Formula & Symmetry & System & Method & Remark & Result & observed \\
\hline
VPd2Au & R3m & (11-20) facet, 5.5 Å film & DFT-r2SCAN & doubtful & average DOS within approximately ±0.2 eV of the Fermi level 0.632 states/eV per atom; DOS spin polarization near EF -0.58 %; highest spin moment of any atom 1.960 μ_B & - \\
BaAuAl2Ge & I4mm & - & DFT-PBEsol & - & average DOS within approximately ±0.2 eV of the Fermi level 0.304 states/eV per atom; Voigt–Reuss–Hill shear modulus 40.43 GPa; E_VRH 102.0 GPa; elastic stiffness c11 110.6 GPa; elastic stiffness c12 51.92 GPa; elastic stiffness c13 51.57 GPa & - \\
VRh2 & - & (100) film, about 10 Å thick & DFT-r2SCAN & - & average DOS within approximately ±0.2 eV of the Fermi level 0.927 states/eV per atom & - \\
Rb2MnCu2Te4 & C2/m & (110) facet, 7.6 Å film & DFT-r2SCAN & - & average DOS within approximately ±0.2 eV of the Fermi level 0.354 states/eV per atom; DOS spin polarization near EF 61.79 %; highest spin moment of any atom 3.863 μ_B & - \\
CoCr2Se4 & C2/m & (001) facet, 5.4 Å film & DFT-PBEsol & - & average DOS within approximately ±0.2 eV of the Fermi level 0.899 states/eV per atom & - \\
MnRh2Al & Fm-3m & (110) surface, 4.2 Å film & MVS & - & average DOS within approximately ±0.2 eV of the Fermi level 0.637 states/eV per atom; highest spin moment of any atom 4.107 μ_B & - \\
Fe5Al4Si & P4/mmm & - & DFT-r2SCAN & - & average DOS within approximately ±0.2 eV of the Fermi level 0.792 states/eV per atom; DOS spin polarization near EF -69.22 %; highest spin moment of any atom 0.943 μ_B & - \\
BaAl2Si2 & I4/mmm & - & DFT-r2SCAN & - & average DOS within approximately ±0.2 eV of the Fermi level 0.218 states/eV per atom & - \\
CrP2 & - & (100) film, about 7 Å thick & DFT-PBEsol & - & average DOS within approximately ±0.2 eV of the Fermi level 0.566 states/eV per atom & - \\
Ta2Co & I4/mcm & (100) surface, 6.1 Å film & DFT-HSE06 & - & average DOS within approximately ±0.2 eV of the Fermi level 0.734 states/eV per atom & - \\
CaRhSi & P4/nmm & - & HISS & - & average DOS within approximately ±0.2 eV of the Fermi level 0.343 states/eV per atom & - \\
Zr6IrCu5 & Cmmm & (010) facet, 20.4 Å film & DFT-r2SCAN & - & average DOS within approximately ±0.2 eV of the Fermi level 0.975 states/eV per atom & - \\
CoGe2 & - & (100) film, about 7 Å thick, with Ni for the outermost Co & DFT-PBEsol & - & average DOS within approximately ±0.2 eV of the Fermi level 0.584 states/eV per atom & - \\
CoPt2 & I4/mmm & - & HISS & - & average DOS within approximately ±0.2 eV of the Fermi level 0.306 states/eV per atom; DOS spin polarization near EF -11.71 %; highest spin moment of any atom 2.471 μ_B & - \\
CaScPt2Al & I-4m2 & (100) facet, 8.3 Å film & rev-vdW-DF2 & - & average DOS within approximately ±0.2 eV of the Fermi level 0.615 states/eV per atom & - \\
L21 ZrNi2Ga & - & (110) facet, 4.3 Å film & rev-vdW-DF2 & - & average DOS within approximately ±0.2 eV of the Fermi level 1.001 states/eV per atom & - \\
PtSbSe & P213 & (001) facet, 6.3 Å film & DFT-r2SCAN & - & average DOS within approximately ±0.2 eV of the Fermi level 0.688 states/eV per atom & - \\
SrCaRhGa & - & thin film exposing the (11-20) face, about 11 Å thick (on the ordered crystal's own axes), with Sn for the outermost Ga & DFT-r2SCAN & - & average DOS within approximately ±0.2 eV of the Fermi level 0.835 states/eV per atom & - \\
Sc2InSe & P63/mmc & (11-20) facet, 9.1 Å film & DFT-HSE06 & - & average DOS within approximately ±0.2 eV of the Fermi level 0.546 states/eV per atom & - \\
LaCoPO (lanthanum cobalt phosphide oxide) & P4/nmm & - & DFT-PBEsol & - & average DOS within approximately ±0.2 eV of the Fermi level 0.326 states/eV per atom; DOS spin polarization near EF 14.09 %; highest spin moment of any atom 0.537 μ_B & ordered moment 0.295 μB (powder, for Co, dc magnetisation in the ferromagnetic phase) \\
YRuZn2 & I4/mmm & (100) facet, 6.0 Å film & DFT-r2SCAN & - & average DOS within approximately ±0.2 eV of the Fermi level 0.923 states/eV per atom & - \\
SrRh2Sn2 & P4/nmm & (100) surface, 9.0 Å film & DFT-r2SCAN & - & average DOS within approximately ±0.2 eV of the Fermi level 0.580 states/eV per atom & - \\
Pd2Al & - & thin film exposing the (001) face, about 15 Å thick, with Pt for the outermost Pd & vdW-DF3-opt1 & doubtful & average DOS within approximately ±0.2 eV of the Fermi level 0.286 states/eV per atom & - \\
ZrCoSi & P4/nmm & (100) surface, 13.0 Å film & DFT-r2SCAN & - & average DOS within approximately ±0.2 eV of the Fermi level 0.650 states/eV per atom & - \\